Q: What does r²SCAN+U give for CsFeF4 in No. 123?
A: The maximum on-site magnetic moment is 4.03 μ_B, the μ0M is 0.00 T and the energy of the lowest non-ferromagnetic order relative to the ferromagnetic state is -107 meV per magnetic atom.

Task: estimate the r2SCAN result for MnCrSe2Br in Pnma.
Answer: maximum on-site magnetic moment 4.22 μ_B, μ0M 0.83 T, Fermi-level spin polarization magnitude 100 % and energy of the lowest non-ferromagnetic order relative to the ferromagnetic state 33.9 meV per magnetic atom

Task: estimate the r²SCAN+rVV10 result for CsMnSb in No. 194.
Answer: maximum on-site magnetic moment 4.34 μ_B, μ0M 0.00 T and energy of the lowest non-ferromagnetic order relative to the ferromagnetic state -39 meV per magnetic atom
When CsMnSb (P4/nmm) is measured, the ordered moment is 4.31 μB (powder, for Mn, 10 K, neutron diffraction).

Task: estimate the PBE result for Gd3Mg2Au5 in R-3m.
Answer: maximum on-site magnetic moment 6.98 μ_B, μ0M 0.00 T, Fermi-level spin polarization magnitude 0.0 % and energy of the lowest non-ferromagnetic order relative to the ferromagnetic state -3 meV per magnetic atom

Q: What does r²SCAN+U give for KPb2FeO6 in No. 6?
A: The maximum on-site magnetic moment is 3.99 μ_B, the μ0M is 0.00 T and the energy of the lowest non-ferromagnetic order relative to the ferromagnetic state is -2 meV per magnetic atom.

Task: estimate the r²SCAN+U result for Pb2TiVO6 in No. 25.
Answer: maximum on-site magnetic moment 0.71 μ_B, μ0M 0.00 T and energy of the lowest non-ferromagnetic order relative to the ferromagnetic state -14 meV per magnetic atom

Q: What does r2SCAN give for CoNiGe in No. 194?
A: The maximum on-site magnetic moment is 1.56 μ_B, the μ0M is 0.00 T, the Fermi-level spin polarization magnitude is 0.0 % and the energy of the lowest non-ferromagnetic order relative to the ferromagnetic state is -69 meV per magnetic atom.

Task: estimate the r²SCANh result for Cu2(PO4)F in No. 70.
Answer: maximum on-site magnetic moment 0.77 μ_B, μ0M 0.00 T and energy of the lowest non-ferromagnetic order relative to the ferromagnetic state -5 meV per magnetic atom

Task: estimate the r2SCAN result for FeBe5 in No. 216.
Answer: maximum on-site magnetic moment 2.30 μ_B, μ0M 0.00 T, Fermi-level spin polarization magnitude 0.0 % and energy of the lowest non-ferromagnetic order relative to the ferromagnetic state -63 meV per magnetic atom

Q: What does PBE give for MnC2O5 in No. 43?
A: The maximum on-site magnetic moment is 3.93 μ_B, the μ0M is 0.00 T and the energy of the lowest non-ferromagnetic order relative to the ferromagnetic state is -17 meV per magnetic atom.

Q: What does r²SCAN+U+rVV10 give for NiMn(OH)6 in P1?
A: The maximum on-site magnetic moment is 2.63 μ_B, the μ0M is 0.00 T and the energy of the lowest non-ferromagnetic order relative to the ferromagnetic state is -9 meV per magnetic atom.

Q: What does r2SCAN give for Fe2(NH3)2N3H3 in No. 155?
A: The maximum on-site magnetic moment is 3.34 μ_B, the μ0M is 0.00 T and the energy of the lowest non-ferromagnetic order relative to the ferromagnetic state is -563 meV per magnetic atom.